DFT results

WMoSe₄, two-dimensional (2D) nanosheet; PBE+SOC; ionization potential (IP) 5.05 eV
GeSn₃C₄ (R3m), P = 15 GPa; DFT (PBEsol); mean atomic volume 13.4 Å³ per atom
GaLuO₃ (R3̄); r²SCAN+D4; mean atomic volume 11.4 Å³ per atom
GaAlNP (Pmm2), biaxially strained by +0.5% in the (001) plane; DFT (PBE); calculated band-gap energy 0.00 eV
Nb₂O₅ (P2/m); revPBE (remark: doubtful: it includes the strain energy of another functional's geometry); energy relative to the I4/mmm phase -45.40 meV per atom
Ta₇Co₃B₈ (P6/mmm); DFT (PBE); formation enthalpy -0.69 eV per atom
K₄SnS₄ (P4̄3m); DFT (PBEsol); formation enthalpy -0.96 eV per atom
Pb₃Zr₂O₇ (I4/mmm); DFT (r2SCAN); reciprocal of the direction-averaged inverse hole effective mass 0.566 m_0
D022 TaAl₃, [001] axis strained uniaxially by +2%; DFT (PBE); softest optical mode frequency at q = 0 (negative if unstable) 148.3 cm^-1
Mo₃TiN₄ (R3̄m); DFT (LDA); average DOS within approximately ±0.2 eV of the Fermi level 0.537 states/eV per atom
cubic perovskite YAlO₃; HSE06@PBE; calculated band-gap energy 4.71 eV
Sr₃Ni₂O₅ (Cm); PBE+U; net magnetic moment μ 0.40 μB/atom
delta′-NbN (P63/mmc); DFT (PBEsol); bulk modulus K 332 GPa [measured: NbN (hexagonal epsilon, P63/mmc): bulk modulus 373 GPa (ceramic, 300 K, ultrasonic measurements)]
Li4NaF5 (I4/mmm); DFT (PBEsol); mean atomic volume 9.1 Å³ per atom
orthorhombic SnF₂, [100] axis strained uniaxially by +2%; HSE06@PBE; calculated min. direct gap 4.854 eV
Bi₂FeAlO₆ (R3̄); LDA+U; net magnetic moment μ 0.50 μB/atom
Ti₂IrCu (P4/mmm); PET-OMat-S (machine-learned potential); Hill-averaged shear modulus G_H 54.85 GPa; Young's modulus (Voigt–Reuss–Hill average) 148.5 GPa; C11 213.4 GPa; C12 161.3 GPa; C13 141.9 GPa; C33 207.8 GPa
ZrSnSi₂O₈ (Pm); rigid-ion Morse (force field) (remark: without LO-TO splitting); top zone-centre optical mode 1055 cm^-1
Sr₃TiMoO₇ (I4mm), biaxially strained by +2% in the (100) plane; DFT (PBE); average DOS within approximately ±0.4 eV of the Fermi level 0.233 states/eV per atom; ΔE vs. the undeformed cell 9.185 meV per atom; average in-plane normal stress (+ tensile, − compressive) 5.496 GPa
Sc₂TaNbN₄ (P6̄m2), P6̄m2 configuration, 20% heteroatomic pairs; DFT (PBE); calculated band-gap energy 0.00 eV
Ba₂ZrTiO₆ (P4/mmm), biaxially strained by -2.4% in the (001) plane; rigid-ion Morse (force field); mean atomic volume 13.3 Å³ per atom
PdPtNi₂Si₄ (Pm); BLYP; average DOS within approximately ±0.2 eV of the Fermi level 0.303 states/eV per atom
Li6Hf2O7 (C2/c), +2.4% uniaxial strain along [100], other dimensions held; DFT (PBE); reciprocal of the direction-averaged inverse hole effective mass 1.259 m_0; ΔE vs. the undeformed cell 3.575 meV per atom; tension-positive uniaxial stress 4.910 GPa
MgSnO₂ (P4mm); PBE+D3(BJ); cell parameter a 3.864 Å; cell parameter along the c axis 4.605 Å; calculated density 4.227 g/cm3; mean nearest-neighbour distance 2.056 Å